According to DFT-LDA, 1T-TiTe2 [P-3m1] has a V/N of 25 Å³ per atom. In the lab, it shows a volume of 26.76 Å³/atom (diffraction). At the r2SCAN meta-GGA level, Ga2AlSbAs2 [I-4m2, no. 119] shows a V/N of 25 Å³ per atom. At the optB88-vdW level, WSeTe [Pm] shows a V/N of 25 Å³ per atom. According to PET-OMat-S (machine-learned potential), hcp Cd has a V/N of 23 Å³ per atom. In the lab, it shows a volume of 21.59 Å³/atom (diffraction). At the DFT-LDA level, ZnGeAs2 [R3m] shows a V/N of 22 Å³ per atom. As measured, ZnGeAs2 (I-42d) has a volume of 22.40 Å³/atom (diffraction). At the SevenNet-l3i5+D3(BJ) (machine-learned potential) level, La2ScAlO6 [P4/mmm] shows a V/N of 12 Å³ per atom. At the EAM (force field) level, Pt2NiAg2Cu7 [Pmmm, no. 47] (under an applied pressure of 8 GPa) shows a V/N of 12 Å³ per atom. At the PET-MAD-S 1.6+D3(BJ) (machine-learned potential) level, CuAu-ordered GaInSb2 [P-4m2] (at 1.5 GPa) shows a V/N of 30 Å³ per atom. According to PET-OMat-S (machine-learned potential), Hf4CN2 [F222, no. 22] has a V/N of 14 Å³ per atom. At the DFT (PBEsol) level, FeOF [Pmn2_1, no. 31] (biaxially strained by -1.2% in the (001) plane) shows a V/N of 11 Å³ per atom. According to rSCAN, rhombohedral RbGeI3 [R3m] has a V/N of 41 Å³ per atom. Measurements on RbGeI3 (Pm-3m) find a volume of 43.07 Å³/atom (diffraction). According to PET-OMAD-S (machine-learned potential), MgVAsO6 [Cm, no. 8] (under an applied pressure of 4.5 GPa) has a V/N of 10 Å³ per atom. According to DFT (PBE), rock-salt LiI (under an applied pressure of 2 GPa) has a V/N of 25 Å³ per atom. In the lab, LiI (Fm-3m) at ambient pressure shows a volume of 27.00 Å³/atom (diffraction). At the MACE-MPA-0 (machine-learned potential) level, TiSi2O6 [C222, no. 21] (biaxially strained by +0.75% in the (001) plane) shows a V/N of 16 Å³ per atom. According to DFT (PBEsol), Pu2C3-type Lu2C3 has a V/N of 12 Å³ per atom. At the DFT (PBE) level, DyMnGe [Pnma, no. 62] shows a V/N of 19 Å³ per atom. Experiment gives DyMnGe (Pnma) a volume of 19.43 Å³/atom (diffraction). At the PET-MAD-S 1.6 (machine-learned potential) level, InAlGaP3 [Cm, no. 8] shows a V/N of 22 Å³ per atom. At the PBE+D3(BJ) level, BiSbTe2 [P3m1, no. 156] (uniaxial strain ε = +1.2% along [1-100]) shows a V/N of 33 Å³ per atom. According to PET-OMat-S (machine-learned potential), NiAgCu4Al2 [R3m, no. 160] (uniaxial strain ε = -0.8% along [11-20]) has a V/N of 13 Å³ per atom. According to DFT (PBEsol), Ge9SnSi2 [Cm, no. 8] (uniaxial strain ε = +3% along [010]) has a V/N of 24 Å³ per atom. At the DFT (PBE) level, HfMoP2 [Imm2, no. 44] (uniaxial strain ε = -2.4% along [100]) shows a V/N of 16 Å³ per atom. According to DFT-LDA, PdNiSi2 [Pmn2_1, no. 31] (biaxially strained by -1% in the (010) plane) has a V/N of 13 Å³ per atom. According to MACE-MPA-0 (machine-learned potential), Sr2TiNbO6 [P4/mmm, no. 123] (biaxially strained by -3% in the (001) plane) has a V/N of 12 Å³ per atom. At the DFT-LDA level, HfTi3Si4 [Pm, no. 6] shows a V/N of 15 Å³ per atom.